Within DFT-PBEsol, the B20 rhodium germanide(001) surface (thickness t = 9.7 Å) is found to have an electronic density of states near the Fermi level (within about 0.2 eV) of 0.546 states/eV per atom.
Within r2SCANh, Sb3AsSe3 in R3m is found to have a calculated largest energy gap near the Fermi level of 2.169 eV and a calculated energy of the lowest unoccupied state relative to the highest occupied state of 2.169 eV.
Experimentally, ZrO2 (phase not stated) has an electron affinity of 2.4 eV. Within HSE06@PBE, the t-zirconium dioxide(100) surface (thickness t = 3.6 Å) is found to have an electron affinity of 1.88 eV.
Within DFT-PBEsol, La2WO6 in I-42m is found to have a lattice parameter a of 4.258 angstrom, a unit cell dimension c of 16.23 angstrom, a mass per unit volume of 6.297 g cm⁻³, a mean NN distance of 2.063 angstrom and a mean bond length at the W site for 4-fold coordination of 1.786 angstrom.
Within DFT-PBE, MgZn5O6 in P31m is found to have a single-crystal elastic constant C13 of 91.64 GPa, a single-crystal elastic constant C33 of 190.8 GPa, a single-crystal elastic constant C44 of 38.17 GPa, a ν_VRH of 0.352, a polycrystalline longitudinal sound velocity of 6.039 km s⁻¹ and an isotropic aggregate V_S of 2.888 km s⁻¹.
Within EAM (force field), the ordered Zr0.5Ti0.5Cu(110) surface in P4/mmm (thickness t = 8.9 Å) is found to have an E_surf of 1.86 J m⁻².
the phenacite-type germanium nitride(0001) surface (thickness t = 4.7 Å) was studied in HSE06@PBE, where its electron affinity equals 5.69 eV.
the MgIn(101) surface in P4/mmm (thickness t = 13.1 Å) was studied in PBE+D3(BJ), where its electronic density of states near the Fermi level (within about 0.2 eV) equals 0.456 states/eV per atom.
As measured, SiO2 (P41212) has a volume of 14.35 Å³/atom (diffraction). Within DFT-PBE, α-cristobalite silica in P4_12_12 is found to have an atomic volume of 15.4 Å^3/atom.
Within DFT-PBE, the 3C-aluminum nitride(110) surface (thickness t = 14.0 Å) is found to have a mean NN distance of 1.874 angstrom, a slab thickness d between the centres of the outermost atoms of 12.44 angstrom and a minimum atomic pair distance r_min of 1.796 angstrom.
Within rev-vdW-DF2, the WGeSi(110) surface in I4mm (thickness t = 11.5 Å) is found to have an electron work function of 4.58 eV.
TiW3Al2C2 in P3m1 was studied in DFT-PBEsol, where its atomic volume equals 13.1 Å^3/atom.